First-principles data

According to HSE06, TaScCa2O6 [Pmm2] has a theoretical band-gap energy of 4.30 eV. According to PBE, NiRu5 [P-3m1] has a volumetric mass density of 11.64 g/cm^3, a ⟨dNN⟩ of 2.617 Å, a lattice parameter along the a axis of 2.710 Å, a lattice parameter c of 25.29 Å and an average of the 12 shortest interatomic distances from the Ni site of 2.649 Å. At the PET-OMat-S (machine-learned potential) level, BiRbCs2F6 [Fm-3m] (biaxially strained by -0.8% in the (001) plane) shows an average volume per atom of 24.4 Å³ per atom. Measurements on unstrained BiRbCs2F6 (Fm-3m) find a volume of 22.96 Å³/atom (diffraction). At the CHGNet 0.3.0 (machine-learned potential) level, HFeS2 [Cmcm] (P = 3 GPa) shows an average volume per atom of 13.4 Å³ per atom. According to MACE-MPA-0 (machine-learned potential), NbZrPb2O6 [Pmm2] (remark: without LO-TO splitting) has a highest Γ-point phonon frequency of 620 cm^-1. According to PBE+D3(BJ), Hf4S2Se3Te3 [P3m1] has a N(E) within ~0.4 eV of EF of 0.197 states/eV per atom. According to PBEsol, ordered SnS0.5Se0.5 [Pmm2] (uniaxially strained by -1.5% along [010]) has a lowest Γ-point phonon frequency excluding acoustic modes (imaginary reported as negative) of -25.32 cm^-1. At the PBE+D3 level, a 2D sheet of Sb2SSeI2 (biaxial strain ε∥ = +1.5%) shows an ionization potential (IP) of 6.07 eV. According to HSE06, AlInScYO6 [R3] (uniaxially strained by +1.5% along [1-100]) has a theoretical minimum direct band gap of 5.383 eV. At the revTPSS level, VZrN2 [P4/mmm] (uniaxially strained by +2.25% along [110]) shows a N(E) within ~0.2 eV of EF of 0.635 states/eV per atom, an average vF of 3.960 10⁵ m/s, a spin polarization P close to the Fermi level of 47.24 % and a largest single-site spin moment (m_max) of 1.340 μ_B. According to HSE06@PBE, AlBN2 [R3m] (biaxially strained by -1% in the (0001) plane) has a theoretical band-gap energy of 4.48 eV. According to revPBE, a sheet of Pb2SSe (+2% biaxial strain in its plane) has an E_vac − E_CBM of 3.09 eV. At the r²SCAN level, rammelsbergite (NiAs2) [Pnnm] (-1.6% biaxial strain in the (001) plane) shows an average volume per atom of 16.0 Å³ per atom. Measurements on unstrained NiAs2 (Pnnm) find a volume of 16.29 Å³/atom (diffraction). At the PBE level, InV2Nb [Ama2] (biaxially strained by +0.75% in the (001) plane) shows an average volume per atom of 16.8 Å³ per atom. According to PET-OMat-S (machine-learned potential), GaAu4Sb [R3] (remark: without LO-TO splitting) has a highest Γ-point phonon frequency of 162 cm^-1. At the r2SCAN+rVV10 level, cubic double perovskite TaBa2ScO6 (P4/mmm configuration, 100% heteroatomic pairs) (remark: doubtful: it includes the strain energy of another functional's geometry) shows a configurational energy (Pmm2 ordering taken as zero) of -64.19 meV atom⁻¹. According to PBE, ordered Ti0.75Zr0.25O2 [Amm2] has a theoretical band-gap energy of 3.06 eV. According to PBEsol, CuSm2S4 [I4/mmm] has a N(E) within ~0.2 eV of EF of 2.506 states/eV per atom, a spin polarization P close to the Fermi level of 89.45 % and a largest single-site spin moment (m_max) of 5.258 μ_B. At the MACE-MPA-0+D3(BJ) (machine-learned potential) level, Al4TeSeS2 [P3m1] shows a formation energy of -0.63 eV per atom. According to PBEsol, InSc2YN4 [I-4m2] (biaxially strained by +2.25% in the (001) plane) has a strain energy of 12.99 meV atom⁻¹ and an average in-plane normal stress (+ tensile, − compressive) of 7.267 GPa. At the PBE level, WAl3N4 [P-6m2] shows a N(E) within ~0.2 eV of EF of 0.199 states/eV per atom. At the r²SCAN level, L1₀-ordered AuAg (ε = +2% along [100], all other strain components zero) shows a N(E) within ~0.2 eV of EF of 0.273 states/eV per atom, an average vF of 12.90 10⁵ m/s, a strain energy of 3.108 meV atom⁻¹ and an axial stress under uniaxial loading (tensile positive) of 2.805 GPa. At the r²SCAN level, GeSi14C [P3m1] (uniaxially strained by +1.6% along [11-20]) shows a N(E) within ~0.4 eV of EF of 0.057 states/eV per atom. According to r²SCAN, Sn2Au7Rb4 [R-3m] (uniaxially strained by +0.75% along [0001]) has a lattice parameter along the a axis of 6.839 Å, a lattice parameter c of 29.41 Å, a volumetric mass density of 8.188 g/cm^3, a ⟨dNN⟩ of 2.944 Å, a shortest center-to-vertex distance in the Rb coordination polyhedron of 3.629 Å and a largest Rb–ligand distance in the first coordination shell of 4.460 Å. When unstrained Sn2Au7Rb4 (R-3m) is measured, a = 6.801, c = 29.09 Å (diffraction). At the HSE03 level, MoKS2 [P-1] shows a theoretical minimum direct band gap of 1.292 eV. At the WC level, CsCl-type CoHf (using the HfRu cell parameters) shows a theoretical band-gap energy of 0.00 eV. At the PBE level, GeSc2SeTe3 [Imm2] shows a lowest Γ-point phonon frequency excluding acoustic modes (imaginary reported as negative) of -45.45 cm^-1. According to WC, Al2InGaS6 [R3] (remark: doubtful: it includes the strain energy of another functional's geometry) has a formation energy of -0.83 eV per atom. At the revPBE+D3 level, a 2D sheet of ordered In0.75Ga0.25Se (biaxial strain ε∥ = +1%) (remark: doubtful) shows an ionization potential (IP) of 5.56 eV. At the LDA level, Cu4PtLu [F-43m] shows a lattice parameter along the a axis of 6.817 Å, a volumetric mass density of 13.09 g/cm^3 and a ⟨dNN⟩ of 2.541 Å. At the r²SCAN level, ZrNbN2 [P-6m2] (-1.5% biaxial strain in the (0001) plane) shows a N(E) within ~0.2 eV of EF of 0.333 states/eV per atom, an average vF of 4.453 10⁵ m/s, a strain energy of 10.67 meV atom⁻¹ and an average in-plane normal stress (+ tensile, − compressive) of -10.29 GPa. At the PBE+U level, CoFeC2O6 [P-1] shows an average volume per atom of 9.9 Å³ per atom.